Computed values

Crystal; Symmetry; Method; Remark; Result; experiment
Ba2YCu3O7; Pmmm, No. 47; PBE+D3; -; net magnetic moment μ 0.00 μ_B/atom; -
antifluorite Na2Te; -; PET-MAD (a learned potential that was trained on r²SCAN), at its own relaxed structure and not DFT's; -; atomic volume 32.0 Å3/atom; volume 32.60 Å³/atom (diffraction)
Heusler Ni2VGa; -; revPBE; -; atomic volume 12.4 Å3/atom; volume 12.23 Å³/atom (diffraction)
Nd3Ni13B2; P6/mmm, No. 191; PBE0; 4f moments left out; spin moment of nickel 0.81 μ_B; -
HfGeO4; I41/a; revPBE+D3; -; "polycrystalline shear modulus G 92.1 GPa; Young's modulus (isotropic average) 242 GPa; Poisson's ratio (polycrystalline average) 0.313; single-crystal elastic constant C11 405 GPa; single-crystal elastic constant C12 164 GPa; single-crystal elastic constant C13 128 GPa"; -
BeAl2O4; Pnma; BEEF-vdW; -; "lattice parameter along the a axis 9.512 Å; unit-cell edge length b 5.538 Å; c-axis lattice parameter 4.472 Å"; a = 9.396, b = 5.471, c = 4.424 Å (298 K, diffraction, on the paper's own axes)
La3Si2; P4/mbm, No. 127; vdW-DF-cx; -; net magnetic moment μ 0.00 μ_B/atom; -
chalcopyrite ZnGeAs2; I-42d; BLYP; -; "polycrystalline shear modulus G 34.3 GPa; Young's modulus (isotropic average) 83.4 GPa; Poisson's ratio (polycrystalline average) 0.215; single-crystal elastic constant C11 81.4 GPa; single-crystal elastic constant C12 32.2 GPa; single-crystal elastic constant C13 32.9 GPa"; -